Relaxed structures from a DFT study of Sr on Ge's site in GeO2 (P3121)

They can include metastable forms and reference structures, such as a clean host or a free molecule. Learned potentials proposed many of the starting structures, and made any amorphous part.

A periodic cell (23 Ge, 48 O and 1 Sr atoms, charge -2), relaxed in DD-RSH-CAM with forces of up to 0.11 eV/Å left:
72
Lattice="-4.9875 -8.6387 0 -9.9751 0 0 0 0 -11.3487" pbc="T T T"
O -6.568 -0.161 -11.267
Ge -10.994 -2.257 -11.196
O -4.327 -4.4 -10.978
O -9.269 -4.952 -10.69
O -1.54 -0.685 -10.744
O -8.481 -7.472 -10.109
O -4.34 -6.935 -10.082
O -6.205 -2.685 -10.107
O -11.304 -3.422 -9.965
Ge -5.277 -4.033 -9.584
Ge -2.455 -0.02 -9.466
Sr -12.944 -8.632 -9.434
Ge -10.27 -4.65 -9.316
O -6.312 -5.258 -8.934
O -11.185 -6.005 -8.785
O -9.352 -1.685 -8.81
O -3.49 -1.219 -8.837
O -6.54 -7.986 -8.181
O -4.28 -3.727 -8.206
O -9.316 -4.244 -7.938
Ge -6.006 -6.428 -7.71
O -11.516 -8.536 -7.601
Ge -8.827 -2.621 -7.549
Ge -3.623 -2.304 -7.531
Ge -10.994 -6.981 -7.33
O -4.395 -6.685 -7.149
O -7.137 -2.626 -7.13
O -9.321 -6.948 -6.93
O -2.091 -2.686 -6.859
O -6.868 -5.959 -6.271
O -4.594 -1.66 -6.278
O -11.881 -6.137 -6.074
O -9.482 -2.114 -6.018
Ge -6.261 -1.837 -5.882
Ge -13.546 -6.256 -5.697
Ge -8.443 -6.25 -5.651
Ge -11.11 -2.141 -5.542
O -4.151 -4.73 -5.172
O -1.597 -0.55 -5.097
O -6.872 -0.471 -5.061
O -9.208 -4.855 -5.022
O -6.209 -2.963 -4.533
O -13.857 -7.388 -4.425
O -8.486 -7.342 -4.319
O -11.252 -3.188 -4.186
Ge -5.203 -4.188 -3.921
Ge -7.882 -0.003 -3.773
Ge -2.543 -0.004 -3.776
Ge -10.188 -4.442 -3.67
O -6.259 -5.448 -3.39
O -3.487 -1.308 -3.228
O -11.205 -5.66 -3.058
O -8.859 -1.261 -3.121
O -4.216 -3.798 -2.565
O -11.871 -8.157 -2.484
O -6.574 -8.087 -2.469
O -9.124 -3.925 -2.422
Ge -6.119 -6.491 -2.031
Ge -8.548 -2.41 -1.864
Ge -3.467 -2.409 -1.901
Ge -11.248 -6.771 -1.712
O -4.495 -6.535 -1.539
O -6.887 -2.542 -1.48
O -9.59 -6.982 -1.302
O -1.897 -2.725 -1.277
O -7.088 -5.952 -0.72
O -4.351 -1.706 -0.63
O -12.114 -6.013 -0.442
O -9.385 -2.017 -0.411
Ge -6.022 -1.699 -0.205
Ge -8.612 -6.361 -0.043
Ge -3.828 -6.022 -0.018

A periodic cell (23 Ge, 48 O and 1 Sr atoms, charge +2), relaxed in DD-RSH-CAM with forces of up to 0.19 eV/Å left:
72
Lattice="-4.9875 -8.6387 0 -9.9751 0 0 0 0 -11.3487" pbc="T T T"
Ge -8.566 -6.194 -11.328
Ge -6.073 -1.717 -11
O -4.234 -4.439 -10.935
O -9.027 -4.643 -10.766
O -1.649 -0.512 -10.644
O -11.329 -3.249 -10.16
O -6.647 -0.204 -10.134
O -8.713 -7.317 -10.016
O -12.847 -6.503 -9.785
O -6.167 -2.918 -9.798
Sr -9.192 -0.021 -9.584
Ge -5.125 -4.232 -9.468
Ge -9.813 -3.774 -9.538
Ge -7.777 -8.625 -9.446
O -11.525 -6.161 -9.423
O -5.997 -5.656 -9.06
O -9.004 -2.307 -8.937
O -3.773 -1.25 -8.866
O -6.621 -0.129 -8.702
O -6.616 -8.148 -8.261
O -4.114 -3.893 -8.13
Ge -11.15 -7.129 -7.967
O -9.623 -4.4 -7.917
Ge -6.194 -6.597 -7.629
Ge -3.667 -2.352 -7.527
Ge -8.814 -2.961 -7.268
O -9.607 -7.129 -7.186
O -4.654 -7.01 -7.012
O -7.153 -2.959 -6.892
O -2.068 -2.439 -6.945
O -12.087 -6.537 -6.661
O -7.231 -5.946 -6.472
O -4.681 -1.837 -6.258
O -9.556 -1.847 -6.198
Ge -8.805 -6.285 -5.862
Ge -13.566 -6.409 -5.792
Ge -6.231 -2.209 -5.639
Ge -1.191 -1.89 -5.576
O -9.242 -4.674 -5.335
O -4.065 -4.863 -5.176
O -6.83 -0.695 -5.112
O -1.729 -0.366 -5.03
O -13.555 -7.365 -4.377
O -8.662 -7.206 -4.413
O -6.195 -3.284 -4.307
O -11.175 -2.982 -4.256
Ge -5.014 -4.414 -3.789
Ge -10.041 -4.2 -3.849
Ge -7.637 -0.019 -3.761
Ge -7.702 -8.462 -3.72
O -10.92 -5.614 -3.465
O -3.843 -1.012 -3.181
O -5.764 -5.789 -3.109
O -8.728 -1.13 -3.046
O -11.632 -8.09 -2.468
O -9.065 -3.747 -2.484
O -4.234 -3.692 -2.443
O -6.72 -8.123 -2.328
Ge -10.987 -6.562 -2.052
Ge -3.802 -2.134 -1.887
Ge -8.611 -2.243 -1.755
Ge -5.952 -6.721 -1.691
O -2.168 -2.414 -1.432
O -9.476 -6.805 -1.292
O -11.955 -5.637 -0.961
O -7.081 -2.132 -0.984
O -4.476 -6.996 -0.74
O -6.952 -5.994 -0.505
O -9.625 -1.776 -0.421
O -4.553 -1.52 -0.436
Ge -3.37 -5.833 -0.044
Ge -1.317 -2.035 -0.042

A periodic cell (23 Ge, 48 O and 1 Sr atoms, charge +2), relaxed in DD-RSH-CAM with forces of up to 0.30 eV/Å left:
72
Lattice="-4.9875 -8.6387 0 -9.9751 0 0 0 0 -11.3487" pbc="T T T"
Ge -8.628 -6.237 -11.319
O -4.659 -4.537 -10.981
O -1.507 -0.412 -10.79
O -9.001 -4.69 -10.708
O -11.294 -3.101 -10.381
O -8.655 -7.366 -10.011
O -6.137 -2.868 -9.968
O -12.297 -7.519 -9.867
O -13.54 -6.82 -9.935
Ge -10.097 -4.037 -9.572
Ge -2.644 -0.001 -9.547
Ge -5.302 -4.215 -9.271
O -3.574 -1.307 -8.979
O -11.084 -5.242 -8.875
O -6.197 -5.567 -8.813
O -9.223 -2.815 -8.68
Sr -9.138 -0.398 -8.682
O -12.028 -7.721 -8.538
O -6.506 -8.182 -8.288
O -4.107 -3.858 -8.143
Ge -11.065 -6.429 -7.665
Ge -3.545 -2.317 -7.589
Ge -6.137 -6.682 -7.489
O -8.87 -4.907 -7.301
Ge -8.638 -3.253 -7.054
O -4.509 -7.05 -7.022
O -1.96 -2.56 -7.01
O -9.714 -7.162 -6.936
O -7.002 -2.707 -6.949
O -12.044 -5.972 -6.332
O -4.522 -1.696 -6.337
O -9.47 -1.971 -6.203
O -6.991 -6.264 -6.114
Ge -8.725 -6.118 -5.874
Ge -13.578 -6.346 -5.696
Ge -6.076 -1.965 -5.676
Ge -11.103 -1.99 -5.61
O -4.313 -4.86 -5.235
O -6.739 -0.47 -5.165
O -1.665 -0.42 -5.21
O -9.08 -4.65 -4.934
O -8.76 -7.23 -4.479
O -13.645 -7.407 -4.349
O -11.249 -3.045 -4.274
O -6.08 -2.977 -4.297
Ge -7.738 -8.481 -3.985
Ge -5.139 -4.323 -3.835
Ge -7.633 -0.021 -3.761
Ge -10.183 -4.272 -3.691
O -3.724 -1.181 -3.455
O -11.194 -5.594 -3.299
O -6.175 -5.501 -3.184
O -8.51 -1.38 -3.175
O -6.806 -8.115 -2.567
O -4.061 -3.84 -2.559
O -11.77 -8.116 -2.367
O -9.324 -3.844 -2.264
Ge -3.438 -2.27 -2.187
Ge -6.191 -6.663 -1.94
Ge -11.165 -6.58 -1.909
Ge -8.477 -2.428 -1.821
O -1.813 -2.299 -1.665
O -6.876 -2.919 -1.366
O -4.6 -6.889 -1.285
O -9.632 -6.841 -1.211
O -12.113 -5.749 -0.704
O -4.345 -1.901 -0.728
O -7.038 -6.066 -0.575
O -9.309 -1.712 -0.475
Ge -5.615 -2.906 -0.256
Ge -3.719 -5.972 -0.165
Ge -11.015 -1.892 -0.206

A periodic cell (24 Ge and 48 O atoms), relaxed in HSE06 with forces of up to 0.41 eV/Å left:
72
Lattice="-4.9875 -8.6387 0 -9.9751 0 0 0 0 -11.3487" pbc="T T T"
Ge -13.579 -6.281 -11.346
O -9.228 -4.75 -10.853
O -4.202 -4.748 -10.829
O -6.709 -0.428 -10.836
O -1.722 -0.425 -10.837
O -13.712 -7.352 -9.979
O -8.725 -7.344 -9.98
O -11.238 -3.037 -9.987
O -6.233 -3.035 -9.996
Ge -10.204 -4.333 -9.474
Ge -5.206 -4.336 -9.467
Ge -7.699 -0.016 -9.464
Ge -2.715 -0.012 -9.467
O -6.231 -5.639 -8.951
O -8.723 -1.317 -8.95
O -3.733 -1.324 -8.959
O -11.203 -5.656 -8.949
O -11.701 -8.244 -8.089
O -6.718 -8.238 -8.09
O -9.204 -3.919 -8.111
O -4.24 -3.911 -8.082
Ge -11.077 -6.71 -7.569
Ge -6.098 -6.7 -7.576
Ge -8.593 -2.382 -7.577
Ge -3.609 -2.376 -7.575
O -4.457 -6.928 -7.057
O -1.97 -2.614 -7.054
O -9.444 -6.964 -7.035
O -6.957 -2.626 -7.05
O -11.937 -6.05 -6.203
O -6.952 -6.049 -6.203
O -9.45 -1.73 -6.21
O -4.461 -1.72 -6.205
Ge -13.576 -6.283 -5.685
Ge -8.589 -6.288 -5.677
Ge -11.09 -1.958 -5.686
Ge -6.1 -1.969 -5.685
O -9.223 -4.75 -5.18
O -4.207 -4.745 -5.153
O -6.715 -0.434 -5.158
O -1.726 -0.417 -5.166
O -13.719 -7.352 -4.317
O -8.713 -7.332 -4.288
O -11.217 -3.018 -4.31
O -6.235 -3.04 -4.319
Ge -10.197 -4.327 -3.798
Ge -5.209 -4.335 -3.789
Ge -7.707 -0.011 -3.79
Ge -2.711 -0.011 -3.788
O -11.225 -5.618 -3.263
O -6.228 -5.642 -3.271
O -8.733 -1.306 -3.259
O -3.728 -1.327 -3.288
O -11.699 -8.226 -2.425
O -6.712 -8.243 -2.411
O -9.19 -3.92 -2.437
O -4.23 -3.916 -2.409
Ge -11.085 -6.691 -1.9
Ge -6.1 -6.701 -1.894
Ge -8.588 -2.384 -1.898
Ge -3.602 -2.378 -1.905
O -9.444 -6.936 -1.384
O -4.461 -6.934 -1.369
O -6.946 -2.612 -1.385
O -1.962 -2.609 -1.385
O -11.94 -6.058 -0.524
O -6.956 -6.05 -0.524
O -9.443 -1.754 -0.517
O -4.455 -1.718 -0.538
Ge -8.597 -6.285 -0.009
Ge -11.087 -1.966 -0.007
Ge -6.092 -1.963 -0.013

A periodic cell (24 Ge and 48 O atoms), relaxed in DD-RSH-CAM with forces of up to 0.37 eV/Å left:
72
Lattice="-4.9875 -8.6387 0 -9.9751 0 0 0 0 -11.3487" pbc="T T T"
Ge -13.586 -6.284 -11.341
O -9.226 -4.801 -10.822
O -4.197 -4.78 -10.781
O -6.724 -0.464 -10.807
O -1.709 -0.47 -10.804
O -13.688 -7.368 -10.011
O -8.674 -7.369 -10.018
O -11.188 -3.058 -10.013
O -6.182 -3.039 -10.034
Ge -10.182 -4.334 -9.474
Ge -5.191 -4.314 -9.46
Ge -7.695 -0.002 -9.465
Ge -2.682 -0.004 -9.465
O -11.164 -5.61 -8.894
O -6.197 -5.59 -8.918
O -8.7 -1.273 -8.917
O -3.683 -1.28 -8.914
O -9.184 -3.865 -8.158
O -11.708 -8.183 -8.126
O -6.7 -8.175 -8.125
O -4.238 -3.845 -8.11
Ge -11.089 -6.691 -7.562
Ge -6.105 -6.665 -7.581
Ge -8.595 -2.351 -7.582
Ge -3.614 -2.344 -7.567
O -9.488 -6.938 -7.009
O -4.497 -6.868 -7.028
O -6.985 -2.57 -7.039
O -2.012 -2.589 -7.01
O -11.975 -6.08 -6.22
O -7.002 -6.061 -6.244
O -9.484 -1.759 -6.235
O -4.502 -1.724 -6.23
Ge -13.587 -6.283 -5.678
Ge -8.602 -6.303 -5.681
Ge -11.09 -1.976 -5.679
Ge -6.109 -1.967 -5.687
O -9.233 -4.801 -5.147
O -4.193 -4.773 -5.112
O -6.721 -0.467 -5.128
O -1.71 -0.465 -5.13
O -6.195 -3.052 -4.359
O -13.688 -7.369 -4.347
O -8.67 -7.362 -4.331
O -11.172 -3.041 -4.333
Ge -10.178 -4.327 -3.794
Ge -5.19 -4.317 -3.788
Ge -7.695 -0.002 -3.79
Ge -2.68 -0.002 -3.789
O -11.185 -5.591 -3.22
O -6.183 -5.603 -3.247
O -8.697 -1.276 -3.233
O -3.683 -1.281 -3.246
O -11.71 -8.175 -2.452
O -9.179 -3.873 -2.47
O -6.696 -8.179 -2.449
O -4.243 -3.844 -2.435
Ge -11.098 -6.676 -1.891
Ge -6.101 -6.668 -1.901
Ge -8.6 -2.364 -1.904
Ge -3.614 -2.342 -1.898
O -9.49 -6.92 -1.351
O -6.988 -2.57 -1.359
O -4.496 -6.886 -1.342
O -2.014 -2.584 -1.337
O -6.999 -6.059 -0.569
O -9.484 -1.781 -0.553
O -4.501 -1.713 -0.568
O -11.975 -6.075 -0.539
Ge -8.602 -6.302 -0.015
Ge -11.093 -1.981 0
Ge -6.102 -1.958 -0.017

A periodic cell (23 Ge, 48 O and 1 Sr atoms, charge +3, net moment 3 μB), relaxed in HSE06 with forces of up to 0.20 eV/Å left:
72
Lattice="-4.9875 -8.6387 0 -9.9751 0 0 0 0 -11.3487" pbc="T T T"
Ge -8.6 -6.194 -11.296
Ge -6.167 -1.858 -11.338
O -4.21 -4.44 -10.914
O -6.895 -0.292 -10.867
O -9.005 -4.574 -10.839
O -1.646 -0.412 -10.816
O -11.211 -3.131 -10.079
O -8.703 -7.251 -9.918
O -6.232 -2.848 -9.922
Ge -7.71 -8.601 -9.502
O -12.466 -6.105 -9.459
Ge -5.218 -4.19 -9.51
Ge -9.671 -3.714 -9.502
Sr -13.85 -8.496 -9.247
O -11.341 -5.975 -9.109
O -6.158 -5.59 -9.086
O -3.715 -1.274 -8.988
O -8.834 -2.222 -8.932
O -6.525 -8.169 -8.272
O -4.221 -3.885 -8.125
O -9.403 -4.39 -7.888
O -6.939 -0.065 -7.919
Ge -6.198 -6.571 -7.639
Ge -3.599 -2.346 -7.622
Ge -8.65 -2.895 -7.269
O -4.544 -6.847 -7.123
O -1.972 -2.573 -7.085
O -9.552 -7.327 -6.772
O -7.003 -2.999 -6.753
Ge -11.224 -7.77 -6.734
O -7.105 -5.995 -6.308
O -4.519 -1.689 -6.284
O -11.999 -6.312 -6.156
O -9.461 -1.808 -6.181
Ge -3.689 -6.321 -5.688
Ge -1.156 -1.952 -5.685
Ge -8.683 -6.312 -5.649
Ge -6.071 -2.057 -5.641
O -9.204 -4.699 -5.226
O -6.63 -0.382 -5.189
O -1.762 -0.391 -5.224
O -4.219 -4.766 -5.107
O -13.851 -7.446 -4.362
O -11.285 -3.007 -4.308
O -8.646 -7.237 -4.163
O -6.051 -2.893 -4.11
Ge -10.209 -4.29 -3.853
Ge -12.724 -8.614 -3.764
Ge -5.253 -4.384 -3.775
Ge -2.708 -0.004 -3.823
O -11.142 -5.702 -3.459
O -3.767 -1.327 -3.363
O -6.337 -5.614 -3.284
O -8.629 -1.383 -3.335
O -6.69 -8.315 -2.426
O -11.765 -8.153 -2.392
O -9.272 -3.912 -2.431
O -4.201 -3.98 -2.292
Ge -11.069 -6.602 -1.977
Ge -6.208 -6.732 -1.937
Ge -8.617 -2.397 -1.908
Ge -3.679 -2.232 -1.906
O -4.518 -6.719 -1.446
O -2.088 -2.63 -1.382
O -6.992 -2.594 -1.326
O -9.545 -6.887 -1.236
Ge -3.715 -5.268 -0.966
O -12.029 -5.66 -0.844
O -9.512 -1.704 -0.567
O -4.551 -1.565 -0.581
O -6.976 -6.075 -0.542
Ge -1.186 -1.986 -0.053

A periodic cell (23 Ge, 48 O and 1 Sr atoms, charge +2, net moment 2 μB), relaxed in HSE06 with forces of up to 0.27 eV/Å left:
72
Lattice="-4.9875 -8.6387 0 -9.9751 0 0 0 0 -11.3487" pbc="T T T"
Ge -8.553 -6.222 -11.321
Ge -6.071 -1.957 -11.31
O -4.335 -4.491 -11.014
O -8.989 -4.641 -10.777
O -1.58 -0.472 -10.609
O -6.877 -0.414 -10.623
O -11.41 -3.217 -10.174
O -13.477 -6.76 -9.99
O -8.72 -7.302 -9.95
O -6.231 -2.953 -9.915
Ge -5.181 -4.268 -9.498
Ge -10.067 -4.125 -9.508
Ge -7.759 -8.615 -9.412
O -6.692 -0.299 -9.335
Sr -9.309 -0.233 -9.176
O -11.024 -5.654 -9.117
O -6.145 -5.629 -8.984
O -9.063 -2.599 -8.98
O -3.793 -1.263 -8.906
O -6.617 -8.167 -8.13
O -4.164 -3.927 -8.136
O -9.608 -4.449 -7.591
Ge -3.662 -2.37 -7.56
Ge -6.108 -6.592 -7.532
Ge -10.699 -5.926 -7.449
Ge -8.717 -2.942 -7.286
O -4.453 -6.964 -7.08
O -2.005 -2.52 -7.068
O -7.037 -2.872 -6.925
O -9.521 -7.007 -6.774
O -11.969 -5.798 -6.309
O -9.508 -1.721 -6.318
O -6.956 -5.968 -6.181
O -4.569 -1.766 -6.216
Ge -13.548 -6.215 -5.739
Ge -1.16 -1.901 -5.676
Ge -6.171 -2.047 -5.626
Ge -8.533 -6.274 -5.507
O -4.313 -4.731 -5.22
O -6.836 -0.496 -5.223
O -1.733 -0.36 -5.141
O -9.031 -4.657 -5.048
O -13.613 -7.251 -4.351
O -11.211 -3.003 -4.344
O -6.255 -3.026 -4.196
O -8.633 -7.277 -4.116
Ge -12.675 -8.604 -3.795
Ge -5.239 -4.372 -3.786
Ge -10.139 -4.232 -3.756
Ge -2.675 -0.018 -3.707
O -11.08 -5.641 -3.404
O -6.239 -5.689 -3.264
O -3.789 -1.291 -3.324
O -8.774 -1.195 -3.21
O -11.661 -8.178 -2.434
O -4.239 -3.928 -2.416
O -6.65 -8.302 -2.334
O -9.281 -3.788 -2.314
Ge -10.999 -6.635 -1.983
Ge -3.698 -2.346 -1.95
Ge -6.075 -6.726 -1.875
Ge -8.65 -2.245 -1.828
O -2.03 -2.492 -1.491
O -4.41 -6.886 -1.371
O -9.423 -6.9 -1.318
O -7.001 -2.441 -1.324
O -11.871 -5.791 -0.719
O -6.894 -6.106 -0.476
O -4.476 -1.631 -0.544
O -9.53 -1.655 -0.43
Ge -3.53 -5.92 -0.23
Ge -1.231 -2.008 -0.052

A periodic cell (23 Ge, 48 O and 1 Sr atoms, charge +1, net moment 1 μB), relaxed in HSE06 with forces of up to 0.15 eV/Å left:
72
Lattice="-4.9875 -8.6387 0 -9.9751 0 0 0 0 -11.3487" pbc="T T T"
Ge -8.573 -6.179 -11.32
Ge -1.248 -2.146 -11.318
O -4.446 -4.353 -11.049
Ge -6.03 -1.608 -11.024
O -8.964 -4.623 -10.698
O -1.565 -0.556 -10.629
O -6.628 -0.023 -10.227
O -11.425 -3.358 -10.104
O -8.677 -7.354 -10.018
O -13.516 -6.567 -9.928
O -6.199 -2.754 -9.743
Ge -5.221 -4.165 -9.485
Ge -10.047 -4.233 -9.359
Sr -9.164 -0.242 -9.361
Ge -2.728 -0.013 -9.444
O -11.014 -5.792 -9.281
O -6.164 -5.568 -9.052
O -9.195 -2.536 -8.919
O -3.74 -1.281 -8.865
O -11.578 -8.555 -8.758
O -6.547 -8.163 -8.228
O -4.151 -3.935 -8.135
Ge -10.981 -6.915 -7.991
O -9.401 -4.587 -7.669
Ge -6.164 -6.567 -7.613
Ge -3.61 -2.402 -7.523
Ge -8.737 -3.004 -7.284
O -9.504 -7.256 -7.092
O -4.552 -6.962 -7.095
O -7.039 -2.842 -6.964
O -1.98 -2.61 -6.977
O -11.951 -6.393 -6.611
O -7.108 -5.971 -6.319
O -9.468 -1.829 -6.196
O -4.548 -1.799 -6.201
Ge -13.495 -6.335 -5.825
Ge -8.762 -6.278 -5.82
Ge -6.167 -2.087 -5.652
Ge -1.133 -1.931 -5.607
O -4.049 -4.772 -5.216
O -9.14 -4.684 -5.16
O -6.776 -0.544 -5.152
O -1.781 -0.388 -5.164
O -13.611 -7.313 -4.389
O -8.764 -7.265 -4.367
O -6.205 -3.14 -4.276
O -11.148 -2.942 -4.199
Ge -12.656 -8.62 -3.768
Ge -7.78 -8.575 -3.808
Ge -5.081 -4.389 -3.841
Ge -10.052 -4.213 -3.745
O -6.054 -5.74 -3.363
O -11.076 -5.559 -3.378
O -3.858 -1.21 -3.267
O -8.741 -1.186 -3.117
O -6.787 -8.212 -2.412
O -11.694 -8.103 -2.406
O -9.057 -3.797 -2.359
O -4.265 -3.832 -2.394
Ge -11.071 -6.549 -1.96
Ge -6.099 -6.7 -1.92
Ge -3.755 -2.241 -1.87
Ge -8.574 -2.233 -1.734
O -2.097 -2.514 -1.415
O -9.505 -6.827 -1.289
O -4.49 -6.9 -1.242
O -6.976 -2.099 -1.059
O -11.989 -5.663 -0.766
O -6.959 -5.994 -0.589
O -9.561 -1.747 -0.378
O -4.46 -1.477 -0.436
Ge -3.624 -5.797 -0.205

A periodic cell (23 Ge, 48 O and 1 Sr atoms, charge -1, net moment 1 μB), relaxed in HSE06 with forces of up to 0.12 eV/Å left:
72
Lattice="-4.9875 -8.6387 0 -9.9751 0 0 0 0 -11.3487" pbc="T T T"
Ge -8.559 -6.181 -11.275
O -4.24 -4.188 -11.269
Ge -6.117 -1.847 -11.182
O -9.004 -4.627 -10.691
O -1.561 -0.509 -10.707
O -6.884 -0.404 -10.718
O -11.376 -3.294 -10.132
O -8.672 -7.347 -9.981
O -4.212 -6.266 -9.965
O -6.046 -2.999 -9.883
Ge -5.038 -4.454 -9.635
Sr -8.887 -0.038 -9.607
Ge -2.675 0 -9.457
Ge -10.024 -4.148 -9.324
O -11.039 -5.639 -9.071
O -9.206 -2.383 -8.971
O -3.701 -1.264 -8.902
O -6.369 -5.343 -8.802
O -6.532 -8.14 -8.219
O -4.011 -4.015 -8.248
O -11.869 -8.16 -8.118
Ge -11.035 -6.636 -7.679
O -9.307 -4.44 -7.657
Ge -6.135 -6.547 -7.594
Ge -3.588 -2.465 -7.643
Ge -8.674 -2.839 -7.369
O -4.498 -6.926 -7.087
O -1.945 -2.593 -7.063
O -6.986 -2.681 -7.039
O -9.513 -7.111 -6.944
O -11.941 -6.017 -6.297
O -4.471 -1.856 -6.261
O -6.996 -6.105 -6.154
O -9.439 -1.834 -6.144
Ge -13.559 -6.288 -5.745
Ge -8.649 -6.309 -5.661
Ge -11.105 -1.982 -5.653
Ge -6.106 -1.997 -5.712
O -4.266 -4.779 -5.216
O -6.696 -0.451 -5.183
O -1.729 -0.439 -5.137
O -9.137 -4.752 -5.045
O -13.658 -7.357 -4.367
O -8.727 -7.346 -4.258
O -11.246 -3.058 -4.295
O -6.264 -3.036 -4.32
Ge -5.232 -4.34 -3.833
Ge -7.649 -0.004 -3.788
Ge -2.725 -0.02 -3.761
Ge -10.182 -4.306 -3.726
O -11.191 -5.633 -3.263
O -6.265 -5.622 -3.282
O -3.771 -1.308 -3.284
O -8.671 -1.274 -3.188
O -4.203 -3.888 -2.515
O -11.629 -8.207 -2.437
O -6.699 -8.227 -2.403
O -9.238 -3.847 -2.341
Ge -11.06 -6.673 -1.865
Ge -6.099 -6.676 -1.905
Ge -3.734 -2.341 -1.86
Ge -8.54 -2.341 -1.802
O -4.43 -6.813 -1.422
O -2.053 -2.549 -1.437
O -9.426 -6.809 -1.306
O -6.939 -2.614 -1.241
O -11.942 -5.953 -0.56
O -4.536 -1.504 -0.581
O -6.912 -6.06 -0.495
O -9.519 -1.717 -0.485
Ge -3.65 -5.8 -0.203
Ge -11.164 -2.102 -0.013

A periodic cell (23 Ge, 48 O and 1 Sr atoms, charge -2), relaxed in HSE06 with forces of up to 0.13 eV/Å left:
72
Lattice="-4.9875 -8.6387 0 -9.9751 0 0 0 0 -11.3487" pbc="T T T"
O -6.554 -0.111 -11.264
Ge -10.983 -2.241 -11.186
O -4.338 -4.359 -11.009
O -1.534 -0.637 -10.778
O -9.28 -4.897 -10.719
O -8.525 -7.438 -10.06
O -4.366 -6.914 -10.062
O -6.241 -2.647 -10.077
O -11.364 -3.406 -9.942
Ge -5.304 -4.03 -9.587
Ge -2.474 -0.019 -9.464
Sr -7.976 -0.001 -9.433
Ge -10.298 -4.65 -9.316
O -6.373 -5.271 -8.961
O -3.533 -1.249 -8.879
O -11.224 -6.042 -8.819
O -9.376 -1.717 -8.835
O -4.289 -3.779 -8.18
O -6.535 -8.034 -8.143
O -9.328 -4.292 -7.906
Ge -5.992 -6.439 -7.723
O -11.506 -8.583 -7.612
Ge -8.821 -2.64 -7.553
Ge -3.613 -2.325 -7.533
Ge -10.978 -7.01 -7.335
O -4.349 -6.712 -7.185
O -7.098 -2.66 -7.164
O -9.273 -6.983 -6.966
O -2.043 -2.713 -6.896
O -6.823 -5.942 -6.245
O -4.552 -1.646 -6.244
O -11.838 -6.118 -6.055
O -9.437 -2.082 -5.994
Ge -6.257 -1.81 -5.897
Ge -13.532 -6.238 -5.7
Ge -8.434 -6.238 -5.656
Ge -11.097 -2.12 -5.544
O -4.147 -4.68 -5.209
O -1.606 -0.501 -5.135
O -6.878 -0.414 -5.087
O -9.208 -4.809 -5.05
O -6.25 -2.929 -4.506
O -13.902 -7.362 -4.404
O -8.538 -7.316 -4.285
O -11.282 -3.166 -4.162
Ge -5.222 -4.182 -3.925
Ge -7.909 -0.004 -3.772
Ge -2.57 -0.003 -3.778
Ge -10.205 -4.45 -3.664
O -6.291 -5.471 -3.412
O -3.539 -1.331 -3.267
O -11.244 -5.696 -3.086
O -8.907 -1.288 -3.143
O -11.875 -8.215 -2.454
O -4.22 -3.841 -2.536
O -6.584 -8.133 -2.433
O -9.125 -3.977 -2.378
Ge -6.104 -6.512 -2.027
Ge -8.537 -2.427 -1.859
Ge -3.458 -2.418 -1.901
Ge -11.242 -6.799 -1.697
O -4.448 -6.569 -1.565
O -6.846 -2.556 -1.499
O -9.547 -7 -1.333
O -1.852 -2.738 -1.308
O -7.037 -5.93 -0.678
O -4.299 -1.67 -0.595
O -12.076 -5.985 -0.405
O -9.339 -1.986 -0.372
Ge -6.002 -1.669 -0.203
Ge -8.6 -6.34 -0.039
Ge -3.823 -6.009 -0.013

A periodic cell (23 Ge, 48 O and 1 Sr atoms, charge +3, net moment 3 μB), relaxed in DD-RSH-CAM with forces of up to 0.28 eV/Å left:
72
Lattice="-4.9875 -8.6387 0 -9.9751 0 0 0 0 -11.3487" pbc="T T T"
Ge -8.606 -6.194 -11.305
O -4.213 -4.476 -10.919
O -6.927 -0.381 -10.88
O -8.982 -4.614 -10.77
O -1.623 -0.46 -10.789
O -11.145 -3.128 -10.09
O -8.645 -7.281 -9.978
O -6.227 -2.911 -9.977
Ge -7.671 -8.599 -9.513
O -12.407 -6.132 -9.484
Ge -5.191 -4.193 -9.525
Ge -9.636 -3.703 -9.492
Sr -13.814 -8.508 -9.189
O -6.07 -5.592 -9.061
O -11.344 -5.966 -9.05
O -3.676 -1.229 -8.962
O -8.804 -2.237 -8.926
O -6.511 -8.133 -8.304
O -4.22 -3.814 -8.171
O -9.396 -4.345 -7.879
O -6.973 -0.056 -7.846
Ge -6.183 -6.57 -7.645
Ge -3.618 -2.304 -7.626
Ge -8.65 -2.884 -7.265
O -4.576 -6.838 -7.059
O -2.027 -2.534 -7.056
Ge -11.255 -7.778 -6.67
O -9.609 -7.335 -6.711
O -7.04 -2.951 -6.711
O -7.157 -6.029 -6.375
O -4.568 -1.694 -6.317
O -9.505 -1.83 -6.219
O -12.042 -6.359 -6.097
Ge -8.683 -6.339 -5.654
Ge -1.166 -1.97 -5.689
Ge -3.713 -6.337 -5.646
Ge -6.085 -2.034 -5.637
O -9.196 -4.754 -5.216
O -6.639 -0.381 -5.168
O -1.75 -0.441 -5.18
O -4.225 -4.803 -5.059
O -13.83 -7.457 -4.339
O -11.237 -3.041 -4.349
O -8.591 -7.261 -4.195
O -5.995 -2.866 -4.131
Ge -10.185 -4.309 -3.878
Ge -12.71 -8.612 -3.759
Ge -5.245 -4.349 -3.77
Ge -2.686 -0.013 -3.814
O -11.096 -5.695 -3.453
O -6.322 -5.561 -3.285
O -8.588 -1.369 -3.323
O -3.716 -1.319 -3.318
O -9.264 -3.885 -2.487
O -6.697 -8.256 -2.446
O -11.738 -8.114 -2.441
O -4.202 -3.962 -2.288
Ge -6.232 -6.687 -1.968
Ge -11.086 -6.579 -1.988
Ge -8.63 -2.397 -1.94
Ge -3.679 -2.231 -1.891
O -4.572 -6.648 -1.48
O -7.036 -2.592 -1.337
O -2.122 -2.61 -1.332
O -9.602 -6.824 -1.202
Ge -3.744 -5.24 -0.997
O -12.085 -5.655 -0.921
O -7.028 -6.063 -0.602
O -9.535 -1.744 -0.617
O -4.598 -1.629 -0.599
Ge -1.167 -2.002 -0.048
Ge -6.19 -1.919 -0.017
